compound, symmetry, case, functional, remark, calculated electronic band gap [eV], measured
Bi₂GeTe₄, -, freestanding sheet, PBE, -, 1.0, -
tetragonal Ba₂CaWO₆ (barium calcium tungstate), No. 87, (110) in-plane biaxial strain of -4.5%, LDA, -, 2.7, "unstrained Ba2CaWO6 (I4/m): optical gap = 3.6 eV (at room temperature, from the onset of optical absorption)"
orthorhombic AlB₂N₆Sc₃, No. 38, -, rev-vdW-DF2, -, 0.0, -
monoclinic Cd₂Pb₆S₃Se₅, No. 6, -, r2SCAN, -, 0.9, -
hexagonal AsCeNi, No. 194, -, HSE03, -, 0.0, -
orthorhombic TiW, No. 65, "-3% (001) biaxial strain, out-of-plane dimension fixed", LDA, -, 0.0, -
tetragonal LaLuMgO₄, No. 107, -, HSE06@PBE, -, 4.7, -
trigonal Cu₂GeO₄Pb, No. 164, -, HSE03, -, 0.0, -
tetragonal Al₂LaO₆Y, No. 121, "+3% (100) biaxial strain, out-of-plane dimension fixed", PBE0@PBE, -, 6.0, -
Cu2In2SeS3, C2, -, AM05, doubtful: the gap is so narrow that the bands may be crossed or inverted, 0.0, "CuInS1.5Se0.5 (alloy, I-42d): band gap = 1.3 eV (film, spray pyrolysis)"
trigonal ordered CdSe₀.₅Te₀.₅, No. 156, -, PBE, -, 0.3, -
SSeW, -, "freestanding sheet, strained +0.8% along both in-plane axes", HSE06@PBE, -, 2.1, -